LiAgB2S4 (I-4), +2.25% shear strain between [110] and [001]; DFT-r2SCAN; electron effective mass m*: 0.44 m₀
Ag2ZnSnSe3Te (Cm); DFT-PBEsol; volume: 27.0 Å³/atom
TiGe (Cmmm), in the TiSi lattice; DFT-PBEsol (remark: without LO-TO splitting); highest phonon wavenumber at q = 0 (without LO–TO splitting): 321 1/cm
Sc$_{5}$MnPd$_{4}$ (P4/mmm), alternating spin-up and spin-down (110) planes; DFT-PBEsol; total magnetic moment per atom: 0.00 μB/atom
IrCo$_{2}$RuSi$_{4}$ (Pmmm), at p = 5 GPa; MVS; density of states within about 0.2 eV of the Fermi energy: 0.466 states/eV per atom
TaNb$_{2}$Mo$_{13}$ (P4/mmm); PET-MAD-S 1.6 (machine-learned potential); volume: 16.1 Å³/atom
Ti$_{2}$V$_{4}$Pd$_{3}$ (Fmm2), under +4.5% shear between [010] and [001]; DFT-r2SCAN; mean nearest-neighbor separation: 2.551 Å; minimum first-shell distance around V: 2.462 Å; longest center-to-vertex distance in the V coordination polyhedron: 3.123 Å
MgScRhPt (P4/nmm); DFT-r2SCAN; volume: 16.1 Å³/atom
Lu2Co3NiSi4 (I212121); BEEF-vdW (remark: doubtful: it includes the strain energy of another functional's geometry); formation energy from the elements: -0.75 eV atom⁻¹
ordered Cd$_{0.5}$Hg$_{0.5}$S$_{0.75}$Se$_{0.25}$ (Pm), (010)-plane biaxial strain: -0.75%; DFT-r2SCAN; elastic strain energy: 0.846 meV/atom; mean in-plane stress σ$_{∥}$ (positive = tensile): -0.601 GPa
ordered Ba$_{0.5}$Sr$_{0.5}$O (P$\bar{6}$m2), uniaxial strain ε = -1% along [11$\bar{2}$0]; WC; calculated minimum direct band gap: 2.814 eV
Pb$_{3}$CdSe$_{4}$ (P4/mmm), uniaxial strain ε = -4.5% along [110]; DFT-r2SCAN; calculated energy band gap: 0.00 eV
ordered Sr$_{0.5}$Ca$_{0.5}$Se$_{2}$ (P4/nbm); DFT (LDA); formation energy from the elements: -1.38 eV atom⁻¹
MgCd$_{2}$Zn$_{4}$Te$_{7}$ (R3m), +1.5% biaxial (0001) strain at constant perpendicular cell length; DFT-HSE06; calculated minimum direct band gap: 1.697 eV
WCo$_{7}$ (Fm$\bar{3}$m), in the WCu$_{7}$ lattice; DFT-PBEsol; total magnetic moment per atom: 1.05 μB/atom
C$_{6}$Al$_{2}$Cl$_{10}$N$_{2}$S$_{4}$ (P$\bar{1}$); HISS (remark: doubtful); electron effective mass m*: 3.03 m₀
CoPtCu$_{3}$Al$_{3}$ (P4mm), in the CoPtNi$_{3}$Al$_{3}$ lattice; DFT-r2SCAN; bulk modulus B: 215 GPa
CO$_{2}$ (P2$_{1}$/c); DFT-PBEsol (remark: without LO-TO splitting); highest phonon wavenumber at q = 0 (without LO–TO splitting): 1308 1/cm; vs measured: CO2 (alpha-CO2 (cubic), Pa-3): highest zone-centre phonon 2344 cm⁻¹ (film, 65 K, infrared transmission spectroscopy)
AuInO$_{2}$ (R$\bar{3}$m), in the AgInO$_{2}$ lattice; DFT (LDA); min. optical phonon freq. at Γ (imag. as negative): 91.62 1/cm
WV$_{2}$CrN$_{4}$ (Cmmm); DFT (LDA) (remark: doubtful: it includes the strain energy of another functional's geometry); formation energy from the elements: -0.86 eV atom⁻¹
Zr$_{3}$NbAl$_{2}$C$_{2}$ (P3m1); PET-OMat-S (machine-learned potential); formation energy from the elements: -0.66 eV atom⁻¹
Te (P3121), +1.8% shear strain between [11-20] and [1-100]; DFT-r2SCAN; calculated minimum direct band gap: 0.504 eV; vs measured: unstrained Te (P3121): band gap 0.32 eV (298 K)
CdI2-type NiO$_{2}$, uniaxial strain ε = +1.5% along [0001]; rVV10 (remark: doubtful: it relaxed to a cell whose proportions differ from the given one's by over 8%); electron effective mass m*: 0.77 m₀
CoNi$_{3}$GeSi$_{3}$ (R3), (0001)-plane biaxial strain: +3%; DFT-PBEsol; volume: 11.6 Å³/atom